PBEsol with the coupling to phonons gives RhBe in No. 221 a γ of 4.65 mJ/(mol K²). DFT-r2SCAN predicts that Na4Mg2Bi2Sb3 in No. 129 has a net spin moment of 0.0 μB per atom. DFT-PBEsol predicts that ScMgPtIn in No. 216 has a volume of 18 Å^3/atom. DD-r²SCANH with spin-orbit coupling gives defect chalcopyrite cadmium thiogallate in No. 82 an offset of the lowest direct gap above the band gap computed with DD-r²SCANH of 0.00 eV. DFT-PBE gives AlSF in No. 187 a mass per unit volume of 2.50 g cm⁻³, an E_compound − E_competing phases of 218 meV per atom and a cohesive energy of 4.49 eV per atom. r²SCAN+rVV10 gives BaN2 in I4/mmm a largest site-resolved magnetic moment of 0.24 μB, a μ_0M of 0.00 T, an absolute value of the spin polarization at E_F of 0.0 % and a ferromagnetic stabilization energy relative to the lowest competing magnetic order of -53 meV per magnetic atom. r²SCAN+rVV10, for the best-conducting or the mean polarisation predicts that CaPtSn in Pnma (remark: above a zero of ε1 at 2.36 eV that is too damped to count) has an energy ħω_pl of the lowest plasma resonance (highest-conductivity or mean polarisation) of 13.11 eV. r²SCAN, from the Fermi surface gives Sr6AgInN2 in P-6m2 a mean intraband plasma frequency of 0.92 eV. DFT-HSE06 gives Rb2Zn2TeS4 in C2/m a computed band-gap energy of 2.6 eV. r²SCAN+rVV10 gives Zn4SCl6 in No. 216 a volume of 27 Å^3/atom. DFT-r2SCAN gives SrPd2H3 in No. 71 an E_compound − E_competing phases of 28 meV per atom and a DOS(E_F) of 0.14 per eV per atom. DFT-r2SCAN predicts that LiGaSi2O6 in C2 has a volume of 13 Å^3/atom. In experiments on LiGaSi2O6 (P21/c), the volume is 10.04 Å³/atom (175 K, diffraction). r²SCAN+rVV10 gives vacancy-ordered double perovskite cesium titanium bromide a volume of 33 Å^3/atom. DFT-r2SCAN gives LiP2 in No. 10 a volume of 19 Å^3/atom. DFT-r2SCAN predicts that InGeF6 in R-3 (element: Ge) has an average screening-induced shift of the germanium 3d5/2 level of 1.97 eV. r²SCAN+D3 predicts that Bi2TeS2 in No. 166 has a mass per unit volume of 7.00 g cm⁻³ and an E_compound − E_competing phases of 88 meV per atom. DFT-r2SCAN predicts that palladium monotelluride (PdTe) in No. 225 has a volume of 22 Å^3/atom. Experiment gives PdTe (P63/mmc) a volume of 21.17 Å³/atom (diffraction). r²SCAN+rVV10 predicts that Cs2Sn2S3 in No. 199 has a conduction-band density of states effective mass of 1.85 mₑ, a lightest principal electron mass of 0.67 mₑ, an electron effective mass in the heaviest direction of 0.67 mₑ, a splitting between the lowest and next conduction bands at the conduction band minimum of 0.07 eV, a hole density-of-states effective mass of 0.44 mₑ and a hole effective mass in the lightest direction of 0.48 mₑ. r²SCAN+D4 gives Ga2Se5 in I4/m a net spin moment of 0.0 μB per atom. DFT-r2SCAN predicts that In5Sn3 in No. 51 has a v_F (rms) of 8.65 10⁵ m/s and a plasma frequency anisotropy ω_p,mid/ω_p,min of 3.0. Boltzmann equation in PET-MAD, on a structure that the potential relaxed and DFT didn't predicts that KLi2PS4 in I-42m (temperature: 300) has an off-diagonal share of the lattice thermal conductivity at room temperature in an MLIP-based BTE calculation of 8 %, a 4-phonon scattering normalised by total scattering for heat-transporting modes at room temperature (phonon Boltzmann equation, MLFF) of 14 % and a phonon MFP at 50% of cumulative κ_L at room temperature from the Boltzmann transport equation with an MLIP of 18.4 nm. DFT-r2SCAN predicts that In6MoO12 in No. 148 has a mass per unit volume of 6.94 g cm⁻³ and a cohesive energy of 4.72 eV per atom. r²SCAN+rVV10 predicts that NaAu2Bi in No. 191 has a formation energy per atom of 0.1 eV per atom. derived from r²SCAN and from Eliashberg theory (on PBEsol's linear response) predicts that Hf6RuPb2 in No. 189 has a μ₀H_c(0 K) of 31 mT.